Simulation summary

r2SCAN run on Zn₄HgCdSe₆ (P3m1) finished: lowest optical phonon at the zone centre (negative if imaginary) = 19.37 cm⁻¹
r2SCAN run on GaSrN (P4/nmm), under uniaxial strain of -1% in the [100] direction finished: lattice constant c = 7.751 Å, density = 5.103 g/cm³, mean distance to the nearest neighbour = 2.101 Å, shortest distance from N to its first shell of neighbours = 1.840 Å, longest distance from N to its first shell of neighbours = 1.840 Å, mean transverse strain = 0.213 %
HSE06 run on Ir₄ScY₃ (P4/mmm) finished: energy of formation = -0.98 eV/atom
r2SCAN run on NiSi2 (Fm-3m), +4.5% shear strain between [110] and [001] finished: theoretical band gap = 0.00 eV
r2SCAN run on alpha-InCuSe₂ (remark: doubtful) finished: lattice thermal conductivity along the c axis at 300 K = 7.327 W/(m K); vs measured: thermal conductivity = 3.7 W/(m K) (chalcopyrite, 300 K)
r2SCAN run on ZnBa₂ (I4/mmm) finished: volume = 43.7 Å³/atom
PET-OMAD-S (machine-learned potential) run on chalcopyrite AlAgTe₂, under uniaxial strain of -0.8% in the [110] direction finished: volume = 29.9 Å³/atom; vs measured: unstrained AlAgTe2 (I-42d): volume = 29.31 Å³/atom (diffraction)
LDA run on cinnabar CdTe finished: volume = 29.9 Å³/atom; vs measured: CdTe (F-43m): volume = 34.01 Å³/atom (diffraction)
PBEsol run on CaLaAl2Si2 (P-3m1) finished: resistivity times mean free path, ρλ (in the basal plane) = 17.70 10⁻¹⁶ Ω m², resistivity times mean free path, ρλ (along c) = 26.71 10⁻¹⁶ Ω m², Poisson's ratio (Hill average) = 0.208, longitudinal speed of sound in a polycrystal = 6.058 km/s, transverse speed of sound in a polycrystal = 3.680 km/s, elastic Debye temperature = 432.5 K
r2SCAN run on Au₂LaGeSi (I4mm) finished: density = 10.39 g/cm³, mean distance to the nearest neighbour = 2.643 Å, lattice constant a = 4.416 Å, lattice constant c = 10.39 Å, mean distance from the Au site to its 4 nearest neighbours = 2.612 Å
PBEsol run on ZrMoSi2 (Pmm2) finished: lowest optical phonon at the zone centre (negative if imaginary) = 162.2 cm⁻¹
AM05 run on SnGaZn₂Au₄La₂ (C222) finished: density of states within about 0.4 eV of the Fermi level = 0.555 states/eV per atom
optB88-vdW run on AuNiRhTa (I4̄m2) finished: volume = 15.0 Å³/atom
r²SCAN+SOC run on Ga₂Ir (Immm) finished: density of states within about 0.2 eV of the Fermi level = 0.204 states/eV per atom, mean Fermi velocity = 7.518 10⁵ m/s
PBEsol run on L10 PdMn, +3% strain along the [001] axis, no transverse cell relaxation finished: net moment = 0.00 μB/atom
BEEF-vdW run on CuPt-type AgPd finished: density of states within about 0.2 eV of the Fermi level = 0.491 states/eV per atom, mean Fermi velocity = 6.228 10⁵ m/s, Drude plasma energy (mean over directions) = 5.960 eV, Drude plasma energy (in the basal plane) = 6.082 eV, Drude plasma energy (along c) = 5.708 eV, resistivity times mean free path, ρλ (mean over directions) = 10.03 10⁻¹⁶ Ω m²
HSE06 run on Sb2AsSe (C2/m) finished: theoretical band gap = 0.00 eV
PBEsol run on AlYO₃ (Imma), -3% strain along the [100] axis, no transverse cell relaxation finished: energy relative to the unstrained cell = 11.51 meV/atom, uniaxial stress, positive in tension = -12.64 GPa
HSE06 run on Sn₄S₅ (I4/m) finished: theoretical band gap = 0.00 eV
PBEsol run on GaY₃N (Pm3̄m) finished: Drude plasma energy (mean over directions) = 3.259 eV, resistivity times mean free path, ρλ (mean over directions) = 22.36 10⁻¹⁶ Ω m², Poisson's ratio (Hill average) = 0.204, longitudinal speed of sound in a polycrystal = 5.828 km/s, transverse speed of sound in a polycrystal = 3.553 km/s, elastic Debye temperature = 425.7 K
PBEsol run on HgPbNa₂Cl₆ (R3), under uniaxial strain of +0.75% in the [11̄00] direction finished: lowest optical phonon at the zone centre (negative if imaginary) = 50.39 cm⁻¹, mean electronic relative permittivity = 3.886, long-wavelength refractive index (mean over directions) = 1.971
PBEsol run on Ag₃PtTa₂ (R3̄m) finished: elastic constant C33 = 244.6 GPa, elastic constant C44 = 71.45 GPa, Poisson's ratio (Hill average) = 0.353, longitudinal speed of sound in a polycrystal = 4.256 km/s, transverse speed of sound in a polycrystal = 2.028 km/s, elastic Debye temperature = 265.1 K
MACE-MPA-0 (machine-learned potential) run on InAlNi₈Sc₂ (Immm) finished: bulk modulus = 131 GPa
PBEsol run on Ru₄Sr₂Si₂AsP (Amm2), under uniaxial strain of -3% in the [010] direction (remark: doubtful) finished: energy relative to the unstrained cell = 13.20 meV/atom